crystal, symmetry, system, method, mean atomic volume [Å3/atom], experimental value
ilmenite silver bismuthate, -, uniaxially strained by +1.2% along [0001], r2SCAN, 14.8, unstrained AgBiO3 (R-3): volume 14.81 Å³/atom (diffraction)
Ga7InSe8, P3m1, -1.5% (0001) biaxial strain, PBE+D3(BJ), 24.5, -
ruthenium diselenide, P4_2/mnm, -, PBEsol, 19.8, RuSe2 (Pa-3): volume 17.41 Å³/atom (diffraction)
nickel monoaluminide, R-3m, -, r2SCAN, 12.2, NiAl (Pm-3m): volume 11.96 Å³/atom (diffraction)
HfN2Ti, P-6m2, -, r2SCAN, 10.6, -
CHfN2Ti2, I4/mmm, -, PBE, 10.7, -
Eu2MgO3, Immm, -0.8% (010) biaxial strain, MACE-MPA-0 (machine-learned potential), 14.1, -
Mg2GeSiN4, I-4, at 5 GPa, PET-OMAD-S (machine-learned potential), 10.9, -
Ba2Si6Sr, P-3m1, +1.5% (10-10) biaxial strain, PET-OMAD-S (machine-learned potential), 24.3, -
Co3GaGe8Ho3, Pm-3m, -, PBE, 17.0, -
Cu2HfSb4Sr, P4mm, at 6 GPa, PET-MAD-S 1.6 (machine-learned potential), 21.3, -
Ta2CAl, R-3m, -, PET-MAD-S 1.6 (machine-learned potential), 14.3, -
CuPtSc2V2, P4/mmm, -, PBEsol, 16.0, -
wolframite-type scandium orthotantalate, -, -, PET-MAD-S 1.6+D3(BJ) (machine-learned potential), 11.5, -
O4VW, I-4m2, starting from the F222 structure, PBE, 12.2, -
ZrSSe, P63mc, -, PBE+D3(BJ), 23.5, -
lithium hexafluoroaurate, R-3, -0.8% (0001) biaxial strain, SevenNet-0 (machine-learned potential), 13.3, -
C2N2Nb3Ta, R-3m, +1.6% (0001) biaxial strain, MACE-MPA-0 (machine-learned potential), 11.3, -
cubic PbHfO3, Pm-3m, -, r2SCAN, 14.0, PbHfO3 (Pbam): volume 14.12 Å³/atom (diffraction)
Cl2I2V, Cmmm, -, r2SCAN+D3(BJ), 28.8, -
O4TiW, Pnc2, uniaxially strained by -1.6% along [100], PBE, 10.9, -
MoW7, C2/m, -, GFN1-xTB (tight binding), 17.2, -
C8PbSi7, P3m1, -, GFN1-xTB (tight binding), 11.9, -
Cd2SSe, P3m1, -1.2% (0001) biaxial strain, Stillinger-Weber (force field), 25.8, -